Computed values

PBEsol+SOC run on LaCeNi2Bi2 [P-4m2] finished: net moment = 0.13 μB/atom
r2SCAN meta-GGA run on CoAgCu₅ (112̄0) [#160], 3.9 Å thick finished: mean distance to the nearest neighbour = 2.430 Å, distance between the film's outermost nuclei = 3.058 Å, shortest distance between two atoms = 2.108 Å
EAM (force field) run on Cu5CoPt2Ni6 [Cm] finished: elastic Debye temperature = 344.0 K
HSE06 hybrid DFT run on Ca₂PtAu (010) [#11], 8.8 Å thick finished: work function = 2.97 eV
GGA-PBEsol run on RbWCl₆ (112̄0) [#166], 14.2 Å thick finished: surface energy = 0.04 J/m2
r2SCAN meta-GGA run on ScHf2ZrN4 [P2/m], O substituting for N (next to 3 Hf, 1 Sc and 2 Zr), 1 in 16 finished: density of states within about 0.4 eV of the Fermi level = 0.276 states/eV per atom
r²SCAN+D3(BJ) run on ZrVS₂Se₂ [#10], sheet, 2-layer finished: cleavage energy = 0.41 J/m2
rev-vdW-DF2 run on Zr₃Nb₂Ge₃ [#193], tin-on-germanium substitution, 1-in-12 replacement finished: density of states within about 0.4 eV of the Fermi level = 0.595 states/eV per atom
r2SCAN meta-GGA run on CsAuH₃ (100) [#139], 12.5 Å thick finished: electron affinity = 1.99 eV
BEEF-vdW run on argyrodite Li₆PO₅Cl, neutral lithium-site vacancy, 52-atom cell, chemical potentials of the pure elements (remark: doubtful: it includes the strain energy of another functional's geometry) finished: defect formation energy = 4.47 eV
HSE03 run on Sc₅CSe₄ [#87], iodine-on-selenium substitution, 1-in-12 replacement finished: density of states within about 0.4 eV of the Fermi level = 0.427 states/eV per atom
optB88-vdW run on CrCuAl2 [P4/mmm], neutral Cr vacancy, 32-atom cell finished: density of states within about 0.4 eV of the Fermi level = 0.545 states/eV per atom, spin polarisation near the Fermi level = -4.39 %, net spin moment of the cell = 9.573 μB, largest spin moment on one atom = 1.871 μB
r2SCAN meta-GGA run on MgCd₇S₈ [#156], mercury-on-cadmium substitution (site 2 of 3), 1-in-14 replacement finished: lattice constant a = 8.298 Å, lattice constant c = 6.743 Å, mean distance from the doped site to its 4 nearest neighbours = 2.568 Å, change in volume per atom = 0.180 %
DFT-LDA run on Ge₂STe (110) [#11], 16.4 Å thick finished: electron affinity = 4.53 eV
r²SCAN+D3(BJ) run on Ti₂Cl₃I₃ [#38], tin-on-titanium substitution, 1-in-8 replacement (remark: doubtful: the cells may differ in a second way, such as a distortion that only some of them made, so their differences needn't come from the stated change) finished: net spin moment of the cell = 6 μB, largest spin moment on one atom = 1.014 μB
HSEsol run on HfAl2Ga [F222] (remark: doubtful: it includes the strain energy of another functional's geometry) finished: energy of mixing from HfGa3 and HfAl3 in the I4/mmm structure = 2.616 meV/atom
HSEsol run on NiFe [#10] finished: density of states within about 0.4 eV of the Fermi level = 0.423 states/eV per atom, spin polarisation near the Fermi level = -46.91 %, largest spin moment on one atom = 3.151 μB; vs experiment: NiFe (alloy, Fm-3m): ordered moment = 2.6 μB (for Fe, neutron diffuse scattering)
r²SCAN+rVV10 run on C14 TaCo₂ [#194] finished: density of states within about 0.4 eV of the Fermi level = 1.236 states/eV per atom, spin polarisation near the Fermi level = -15.69 %, largest spin moment on one atom = 1.690 μB
HSE06 hybrid DFT run on Mg₂Sc₆N (111) [#225], 20.9 Å thick finished: density of states within about 0.2 eV of the Fermi level = 0.578 states/eV per atom
r²SCAN+SOC run on SnGe₁₁ [#5], antimony-on-germanium substitution (site 4 of 6), 1-in-22 replacement (remark: doubtful: it includes the strain energy of another functional's geometry) finished: substitution energy = 0.47 eV
HSE06 hybrid DFT run on VPt14Zn [P4/mmm], Ni substituting for Pt (site 1 of 5), 1 in 28 finished: density of states within about 0.4 eV of the Fermi level = 0.685 states/eV per atom, spin polarisation near the Fermi level = -10.56 %, net spin moment of the cell = 0.729 μB, largest spin moment on one atom = 1.583 μB
r2SCAN meta-GGA run on Cu₄Zn₃ [#139], magnesium-on-zinc substitution (next to 6 Cu and 8 Zn), 1-in-15 replacement finished: density of states within about 0.4 eV of the Fermi level = 0.253 states/eV per atom
mTASK run on Mg3Y2Sc [P4/mmm], (110) surface, 7.8 Å film finished: density of states within about 0.2 eV of the Fermi level = 0.922 states/eV per atom
HSE06 hybrid DFT run on NbRh (100) [#51], 13.6 Å thick (remark: doubtful: it includes the strain energy of another functional's geometry) finished: surface energy = 2.25 J/m2